DFT results

Formula; Space group; System; experiment; Functional; Remark; Result
PtCuAl₄; No. 123; Cu-site Cd, 1 out of 4; -; SevenNet-l3i5 (machine-learned potential); -; substitutional energy 0.8 eV
cubic Sc2O3; Ia-3; neutral O vacancy, 40-atom cell, Sc-rich; -; MACE-MPA-0 (machine-learned potential); -; defect formation enthalpy ΔH_f 0.1 eV
In3AlP3As; Pm; neutral In vacancy (site 1 of 3), 32-atom cell, from the pure elements; -; PET-OMat-S (machine-learned potential); -; defect formation enthalpy ΔH_f 4.0 eV
HfNb2CN2; P-3m1; Na substituting for Hf, 1 in 4; -; GGA-PBEsol; -; "a 3.144 Å; c lattice constant 7.684 Å; mean distance between the dopant and its 6 nearest neighbours 2.293 Å; ΔV_atom/V_atom -0.220 %"
KLaSiS₄; No. 11; La-site Ba, 1 out of 4; -; r2SCAN meta-GGA; -; "a 6.767 Å; b 6.425 Å; c lattice constant 8.856 Å; mean distance between the dopant and its 6 nearest neighbours 3.156 Å; ΔV_atom/V_atom 1.209 %"
Mg₂CdZnO₄; No. 8; neutral vacant Mg site (site 2 of 2), 32-atom supercell; -; r2SCAN meta-GGA; -; "total spin magnetic moment of the cell 1.989 μB; highest spin moment of any atom 0.479 μB"
Al₂GaAs₃ (010); No. 44; film thickness 18.3 Å; -; SCAN; doubtful: it includes the strain energy of another functional's geometry; γ_surf 0.9 J/m2
KI; Fm-3m; (001) surface, 7.0 Å film; surface energy = 0.139 J/m² ((001) face, extrapolated to 0 K, cleavage or contact angle); SevenNet-0 (machine-learned potential); -; γ_surf 0.1 J/m2
GaAlO₃; No. 160; -; GaAlO3 (alloy, R-3c): band gap = 6.45 eV (film, XPS energy-loss onset); HSE06 hybrid DFT; -; calculated E_g^dir 3.607 eV
hcp Au; P63/mmc; -; -; r²SCAN+rVV10; doubtful; density of states within about 0.4 eV of the Fermi energy 0.255 states/eV per atom
SnO₂ (0001); No. 154; film thickness 6.4 Å; SnO2 (P42/mnm): electron affinity = 4.8 eV; GGA-PBEsol; -; electron affinity χ 6.6 eV
In2GaAlN4; I-42m; neutral N vacancy, 32-atom cell; -; GGA-PBE; -; "average outward displacement of the defect's nearest neighbors -0.005 Å; maximum host-atom displacement 0.183 Å"